{"formula": "manganese diiodide (MnI₂)", "sg": "P4/mmm", "xc": "DFT (LDA)", "remark": "not the ground state; doubtful", "electronic DOS in a window of about ±0.2 eV centered on the Fermi energy [states/eV per atom]": 0.489, "spin polarization near the Fermi level [%]": -61.23}
{"formula": "VW", "sg": "Cmmm", "xc": "PW91", "electronic DOS in a window of about ±0.2 eV centered on the Fermi energy [states/eV per atom]": 0.905, "average vF [10⁵ m/s]": 4.928}
{"formula": "InGaScAlO₆", "sg": "R3", "case": "+0.5% uniaxial strain along [0001]", "xc": "DFT-PBEsol", "calculated direct gap Eg,dir [eV]": 3.062}
{"formula": "InGa₃Al₂P₆", "sg": "Cm", "xc": "revTPSS", "remark": "doubtful: it includes the strain energy of another functional's geometry", "enthalpy of formation [eV per atom]": -0.39}
{"formula": "Ta₂Nb₂V₂C₅N", "sg": "Pm", "case": "+2% biaxial strain in the (001) plane", "xc": "DFT (LDA)", "electronic DOS in a window of about ±0.4 eV centered on the Fermi energy [states/eV per atom]": 0.445}
{"formula": "MgZn2O3", "sg": "P63mc", "case": "+0.8% uniaxial strain along [1-100]", "xc": "rigid-ion Morse (force field)", "cell volume per atom [Å^3/atom]": 11.8}
{"formula": "lanthanum aluminum oxide (LaAlO₃)", "sg": "I4/mcm", "xc": "AM05", "cell volume per atom [Å^3/atom]": 10.9, "experiment": "LaAlO3 (Pm-3m): volume = 11.11 Å³/atom (diffraction)"}
{"formula": "CrGa₄", "sg": "Im3̄m", "xc": "DFT-PBE", "cell volume per atom [Å^3/atom]": 18.2}